Simulation summary

r²SCAN+rVV10 run on one N atom on free-standing pristine monolayer 1H-WS2, where it lands (remark: within the noise) finished: harmonic wavenumber of the guest with the sheet held still (3rd highest mode, negative if imaginary) = -35 cm-1
ωB97M-V/SMD//B3LYP-D4 with 12 explicit outer waters plus a DLPNO-CCSD(T) correction found without them run on aqueous complexation of [ReO₃(OH)(H₂O)] by H₄SiO₄ to produce [ReO₃(H₃SiO₄)(H₂O)₂], ligand, in any protonation state: silicate (remark: not checked against measurements, and ωB97M-V/SMD's mean absolute error on binding constants is 1.8 log units; a species may have a lower form) finished: log_10 K (25 °C) = -0.2
LAK + Boltzmann transport with a constant mean free path run on Li₂CuSn in F4̄3m, DFT-r2SCAN optimised crystal structure (remark: the same calculation in r2SCAN missed its lab check) finished: low-field Hall coefficient R0 at T = 295 K = 2.19 ×10⁻¹⁰ m³/C
HSE06 hybrid DFT run on interstitial O near the interface of amorphous Al2O3 on amorphous InGaZnO4, 1.5 Å into the amorphous InGaZnO4 from interface 1, bonded to 1 O at charge +2, bonded to 1 Al + 1 Ga at charge -2 (remark: one site in one model; a metastable level; the glass itself may hold the carrier; includes a wider rearrangement of the stack; not converged with the cell's size; its depth differs with its charge; this method missed its lab check) finished: E(0/-1) − EV, with EV of amorphous InGaZnO₄ = 2.34 eV, Ec − E(0/-1), amorphous InGaZnO₄ = 0.28 eV, E(0/-1) − EV, with EV of amorphous Al₂O₃ = 1.94 eV, Ec − E(0/-1), amorphous Al₂O₃ = 3.50 eV
r2SCAN meta-GGA run on bixbyite yttrium(III) oxide, nickel dopant on an yttrium site, site 8a, first coordination shell 6 × O, average site–O distance 2.28 Å (remark: this charge state isn't settled) finished: distance between Ni and its nearest neighbor O in the -3 charge state = 1.86 Å, off-centre displacement of the Ni atom at charge -3 = 1.40 Å
B2GP-PLYP-D3(BJ)//ωB97X-D3(BJ) run on the gas-phase ion-pair formation e⁻ + ZrCl3(NSi2H6) → ZrCl2(NSi2H6)⁺ (rearranged) + Cl⁻ + e⁻ (remark: not checked against measurements) finished: thermodynamic threshold energy at 0 K = 7.88 eV
r²SCAN ΔSCF on r²SCAN+rVV10 geometries run on Ru(0001), with a quarter layer of O in hcp hollows (2×2), surface Ru atom (bonded to O and 9 Ru, and to 2 C and W of the adsorbate; 0.9 Å below the adsorbate-free surface's top heavy atom) beside reacted W(CO)6 (split into C5O5W (on Ru) and CO (on Ru)), coverage 0.99 per nm² (remark: its lab check passed, but had no case like this; other products may be lower) finished: Ru 3d5/2 binding energy (referenced to the Fermi level, calibrated to one measured line) = 280.12 eV, Ru 3d5/2 CLS relative to the substrate component = 0.13 eV, Ru 3d5/2 CLS in the initial-state approximation, relative to the substrate peak = 0.14 eV, final-state (screening) contribution to the Ru 3d5/2 binding energy shift from the substrate line = -0.01 eV
harmonic transition-state theory on optB88-vdW//rev-vdW-DF2 run on *CH₃NH₂ → *CH₃NH + *H on t-MoSi₂(112) (tetragonal phase, Si-terminated) (remark: the same calculation in rev-vdW-DF2 missed its lab check on barriers) finished: 200 °C forward rate constant, log10(k/s⁻¹) = 5.0, 300 °C forward rate constant, log10(k/s⁻¹) = 6.3, 400 °C forward rate constant, log10(k/s⁻¹) = 7.3, lg(k_rev/s⁻¹) at 300 °C, site-normalised, unit coverages = -0.3, log10 of the reaction probability per gas-surface collision at 300 °C = -0.3
HSEsol run on rhombohedral lanthanum aluminum oxide in R3̄c, lanthanum vacancy, charge-state-specific ground-state geometry (remark: rough, as the host's stress is far from linear; not checked against measurements) finished: V_rel (q = -1, EF = VBM) = 0.0 Å³, charge-state -1 relaxation volume, Fermi level pinned to the conduction band edge = 1.8 Å³
r²SCAN+rVV10//rev-vdW-DF2 run on ALD surface step NH₃* + O* → NH₂* + OH* on Mo(110) with 10.7 nm⁻² of preadsorbed O, slab area 1.12 × 10⁻¹⁴ cm² per cell (remark: not checked against measurements; the layer has a lower arrangement that the search missed) finished: energy of reaction with all species adsorbed separately = 0.13 eV
HSE06 hybrid DFT run on interstitial H in amorphous In-Ga oxide (In:Ga = 1:1), mean over sites (remark: a learned potential made the glass; not checked against measurements; leaves out levels buried in the valence band, so may be too shallow; some of its traps are shallow in r2SCAN, and may ionise in a larger cell) finished: filled Kohn-Sham defect level relative to the conduction band minimum (charge -1, as a hydroxyl beside two trapped electrons) = -1.06 eV
ωB97M-V//ωB97X-D3(BJ) run on gaseous AsOBr, name: bromooxoarsenic finished: O 2p character of the orbital vacated on vertical ionization = 55 %, Br 4p character of the orbital vacated on vertical ionization = 29 %, As 4s character of the orbital vacated on vertical ionization = 7 %, As 4p character of the orbital vacated on vertical ionization = 7 %, RMS radius of the orbital vacated by vertical ionization = 1.9 Å
rev-vdW-DF2 run on zinc dichloride in P4₂/nmc (remark: not checked against measurements; has imaginary modes) finished: E_f = -1.28 eV per atom; vs expt.: ZnCl2 (Pna21): formation enthalpy = -415.1 kJ/mol (at 298 K)
HSE06 hybrid DFT run on bixbyite indium sesquioxide in Ia3̄, chromium dopant on an indium site, charge +1, spin 1, on the In site with 6 O at a mean 2.19 Å, about C2 symmetry, nucleus: In with 6 O at 2.16 to 2.30 Å, 3.79 Å from the atom with the most spin, mean of 2 alike (remark: the isotropic part lacks core polarization) finished: Fermi contact hyperfine parameter a of ¹¹⁵In = 10.4 MHz, ¹¹⁵In dipolar hyperfine coupling T (A∥ = A_iso + 2T) = 0.46 MHz
r2SCAN meta-GGA run on molybdenum mononitride in Pnma, vacancy-assisted cobalt migration, replacing molybdenum, paired with a molybdenum vacancy, with b < c < a finished: QTAIM (Bader) net atomic charge of Co at the saddle point = 0.87 e, magnetic moment of Co at the transition state = 1.79 Bohr magnetons, transition-state relaxation volume = -3.9 Å³, shortest Co–N separation in the transition-state geometry = 2.03 Å, shortest Co–Mo separation in the transition-state geometry = 2.45 Å
ωB97M-V/C-PCM//B3LYP-D4 run on aqueous Ge–Ge hydrolysis of the germanium model cluster GeH(GeH₃)₂–GeH₃, 3 additional explicit water molecules, pure water, direct pathway without an adduct (remark: this method missed its lab check; rough, as its top isn't a saddle; ωB97M-V's barriers for Ge and SiGe are far above those from measured etch rates) finished: Gibbs free energy barrier at 25 °C (largest rise from the reactants or any preceding minimum) = 208.5 kJ/mol, log10 of the Eyring rate constant per bond (s⁻¹) in pure water at 25 °C = -23.7
ωB97X-D3(BJ) run on gaseous SiHMe2, name: hydridodimethylsilicon finished: net Hirshfeld charge on the Si atom = 0.25 e, Hirshfeld charge of the monatomic H ligand on the Si center = -0.08 e, Hirshfeld partial charge on each Me ligand = -0.09 e, Hirshfeld Nα − Nβ for the Si atom = 0.78, Hirshfeld spin population on the terminal H atom bonded to the central Si = 0.05, Hirshfeld spin population per CH3 ligand = 0.09
HSE06 (partly with r²SCAN force constants) + T-matrix and Boltzmann transport run on α-Ga2O3 in R-3c, As on O's site, charge -1, no free-carrier scattering, 1e20 defects/cm³, averaged over directions (remark: the same calculation in r2SCAN missed its lab check on dopants that give free carriers; the defect's scattering is probably a little low) finished: drop in κ_lat at room temperature = 30 %, increase in thermal resistivity at room temperature = 29 m K/kW
r2SCAN meta-GGA run on oxygen vacancy (V_O) close to the interface between amorphous Al₂O₃ and amorphous In₃GaZn₂O₈, site with 3 In and 1 Zn neighbors in amorphous In₃GaZn₂O₈, 5.4 Å away from interface 1 (remark: one site in one model; one charge is only metastable; the glass itself may hold the carrier; a nearby site is lower; a lower state of another sort isn't counted; a charge may be bound only by the small cell; a lower structure may be missing; the same calculation in HSE06 missed its lab check) finished: E(+2/+1) − EV, with EV of amorphous In₃GaZn₂O₈ = 1.50 eV
r²SCAN+rVV10 run on wurtzite-type AlN with beryllium substituted on 16.7% and zirconium on 16.7% of the cation sites, zero external stress, random alloy modelled by one Al₃₂Be₈Zr₈N₄₈ SQS, no domain walls (remark: not checked against measurements) finished: C11 = 300 GPa, C12 = 137 GPa, C13 = 129 GPa, C33 = 271 GPa, C44 = 106 GPa
r²SCAN on r²SCAN+rVV10 geometries run on Mn substituting for Ti at the 180° domain wall on (100) in tetragonal BaTiO₃, under SrTiO₃ epitaxial constraint on a and b, charge state 0, defect at (0.5, 0.5, 0.5) in paraelectric-cell coordinates, wall area per defect 65 Å² (remark: not checked against measurements) finished: defect–domain-wall binding energy (positive = attractive) = 0.010 eV, absolute energy difference between the two domains = 0.000 eV
non-spin-polarized r²SCAN+rVV10//rev-vdW-DF2 run on reaction NH2* + O* → NH* + OH* on CoSi2(110) (remark: the same calculation in rev-vdW-DF2 missed its lab check; these minima needn't be the lowest) finished: forward energy barrier measured from the nearest reactant-side minimum along the reaction path = 0.801 eV, activation energy for the back reaction from the local minimum just after the saddle point = 0.097 eV
r²SCAN+rVV10 run on wurtzite-type AlN with calcium substituted on 16.7% and hafnium on 16.7% of the cation sites, σ = 0, Al₃₂Ca₈Hf₈N₄₈ SQS (one configuration), homogeneous P reversal, wurtzite → h-BN-like → inverted wurtzite (remark: this method missed its lab check; real films switch at far lower fields) finished: intrinsic Ec from the steepest slope of the path (forward) = 20.3 MV/cm, ideal coercive field from the steepest point of the switching energy profile, backward = 19.4 MV/cm
HISS run on H_i point defect near the interface of a-HfO₂ on a-InGaZnO₄, 0.3 Å from interface 1 in a-HfO₂, bonded to 1 O for q = +1 and to 1 In + 1 Zn for q = -1 (remark: one site in one model; one charge is only metastable; its depth differs with its charge; the same calculation in HSE06 missed its lab check) finished: E(+1/-1) − EV, with EV of amorphous InGaZnO₄ = 4.14 eV
CCSD(T)//PBE0-D3(BJ) run on gas-phase reaction WF5I → WF5 + I finished: bond dissociation enthalpy, ΔH_298 = 166.6 kJ/mol
ωB97M-V without VV10//ωB97X-D3(BJ) run on gaseous FeOCl2, name: dichlorooxoiron finished: permanent electric dipole moment = 0.78 D
r²SCAN+rVV10 run on gadolinium-doped Hf₀.₅Zr₀.₅O₂, monoclinic P21/c polymorph, 6.25% cation-site substitution, 1.56% of O sites vacant as compensation, εxx = εyy = +3% referred to the polar phase's (111) plane, this phase's own lowest-energy orientation, one SQS realization, Hf₁₅Zr₁₅Gd₂O₆₃ finished: effective number of nearest neighbors of O = 3.3, mean bond length at O sites = 2.136 Å
RPBE//rev-vdW-DF2 run on surface step SiHI₃(ads) → SiHI₂(ads) + I(ads) on CsCl-structured RuSi(110) with mixed Ru/Si termination (remark: not checked against measurements) finished: energy of reaction with all species adsorbed separately = -1.68 eV
LAK run on Lu₄B₃C₄ in P1̄, r²SCAN geometry, a < b < c setting finished: ⟨vF⟩ = 6.51 ×10⁵ m/s
r²SCAN+rVV10 run on antipolar orthorhombic (Pbca) Hf0.5Zr0.5O2 with Y on 3.12% of the cation sites, Gd on 3.12% of the cation sites and compensating vacancies on 1.56% of the O sites, stress-free, one quasi-random Hf15Zr15YGdO63 cell finished: effective number of nearest neighbors of Gd = 6.0, mean bond length at Gd sites = 2.288 Å, effective number of nearest neighbors of O = 3.4, mean bond length at O sites = 2.143 Å
HSE06 on r²SCAN geometries run on amorphous In-Ga mixed oxide with a molar In-to-Ga ratio of 3:1, O atom (bonded to 1 In and 2 Ga; 3.42 Å from the defect) at an O vacancy (charge +2; the missing O was bonded to 2 In and 1 Ga; nearest metals In at 2.4 Å, In at 2.5 Å, Ga at 3.0 Å, In at 3.2 Å and Ga at 3.4 Å) (remark: such values missed their lab check; a learned potential made the glass; the sign means little, as η is near 1) finished: ¹⁷O quadrupole coupling constant (C_Q) = 5.43 MHz
ωB97M-V//r²SCAN+rVV10 run on H-terminated Si(001)-(2×1) with one subsurface Ge atom directly below the reaction site, reaction H* + H* → H2(g) (recombinative desorption) at the two atoms of one dimer (Si-H and Si-H), slab model with a 2.36 nm² lateral cell (remark: r2SCAN+rVV10 missed its lab check on barriers) finished: activation barrier = 2.92 eV, activation energy of the reverse reaction starting from the adsorbed products = 0.64 eV